Simulation summary

At the PBEsol+D3(BJ) level, MgHg<sub>2</sub>S<sub>3</sub> (space group Cc) (uniaxial strain ∥ [010]: +2.4%, transverse dimensions constant) shows a calculated band gap of 0.74 eV.

At the r²SCAN level, AlGeTaO₆ (space group #102) shows a calculated band gap of 2.58 eV.

According to r²SCAN, CrCo<sub>4</sub>Ga<sub>3</sub> (space group P4/mmm) (P = 4 GPa) has a calculated band gap of 0.00 eV.

According to HSE06, MgAg<sub>2</sub>SiTe<sub>3</sub>S (space group P1) has a calculated band gap of 2.01 eV.

According to HSE12s, silver chromium thiophosphate (space group P2/c) (+1.2% uniaxial strain parallel to [001]) (remark: not the ground state) has a calculated band gap of 2.29 eV. Measurements on unstrained AgCrP2S6 (P2/c) find an optical gap of 1.32 eV (300 K, absorption onset from transmission and reflection).

According to r²SCAN, InSbSe<sub>4</sub> (space group P-1) has a calculated band gap of 0.00 eV.

At the r²SCAN level, Ti<sub>2</sub>RuNi<sub>2</sub>Pt<sub>5</sub> (space group P4/mmm) shows a calculated band gap of 0.00 eV.

According to r²SCAN, NpAs (space group Fm-3m) has a calculated band gap of 0.00 eV.

At the r²SCAN level, Sc<sub>4</sub>BiS<sub>3</sub> (space group I4/mmm) (-2% uniaxial strain parallel to [110]) shows a calculated band gap of 0.00 eV.

At the optB88-vdW level, ZnSnGePAs (space group P1) shows a calculated band gap of 0.00 eV.

According to v2-sregTM, C11b Ti<sub>2</sub>Pd (uniaxial strain ∥ [001]: +1.5%, transverse dimensions constant) has a calculated band gap of 0.00 eV.

At the HSE06+D3(BJ) level, Hf<sub>2</sub>Sn<sub>3</sub>Se<sub>10</sub> (space group P-3m1) (same cell size and shape as Hf<sub>2</sub>Sn<sub>3</sub>S<sub>10</sub>) shows a calculated band gap of 0.67 eV.

At the AK13 level, CuGe<sub>2</sub>O<sub>5</sub> (space group P-1) (same cell size and shape as CdGe<sub>2</sub>O<sub>5</sub>) shows a calculated band gap of 0.65 eV.

At the r²SCAN level, Cs<sub>2</sub>TiClBr<sub>5</sub> (space group I4mm) shows a calculated band gap of 1.82 eV.

At the DD-r2SCANH level, monoclinic disilver carbonate (+1.5% uniaxial strain parallel to [100]) shows a calculated band gap of 2.55 eV. In the lab, unstrained Ag2CO3 (monoclinic, P21/m) shows a band gap of 2.36 eV (powder, UV-vis diffuse reflectance).

According to r2SCAN+D3(BJ), Al<sub>2</sub>In<sub>4</sub>N<sub>3</sub>As<sub>3</sub> (space group Amm2) has a calculated band gap of 0.00 eV.

According to HSE06, Zr<sub>3</sub>O (space group R-3c) (+0.75% uniaxial strain parallel to [11-20]) has a calculated band gap of 0.00 eV.

At the HSE06+D3(BJ) level, C10H6Cl2CuI4N2 (space group P-1) (remark: doubtful: the cells may be in different spin or electronic states, so their differences needn't come from the stated change) shows a calculated band gap of 2.72 eV.

At the WC level, Pt<sub>7</sub>Pd (space group Fm-3m) shows a calculated band gap of 0.00 eV.

At the HSE06 level, BaIrGa<sub>6</sub> (space group P4/mmm) shows a calculated band gap of 0.00 eV.

At the vdW-DF-C09 level, Sc<sub>4</sub>In<sub>3</sub>N<sub>7</sub> (space group I4/mmm) (I4/mmm configuration, 19% heteroatomic pairs) (remark: doubtful: the gap is so narrow that the bands may be crossed or inverted) shows a calculated band gap of 0.12 eV.

At the r2SCAN+rVV10 level, ScRhGe (space group P-62m) shows a calculated band gap of 0.00 eV.

At the CAM-B3LYP level, ZrPt<sub>2</sub>S<sub>6</sub> (space group C2/m) (-1% uniaxial strain parallel to [010]) shows a calculated band gap of 4.73 eV.

At the PBEsol level, Hf<sub>4</sub>ZrTiN<sub>4</sub>O<sub>6</sub> (space group Cm) (P = 2 GPa) shows a calculated band gap of 2.20 eV.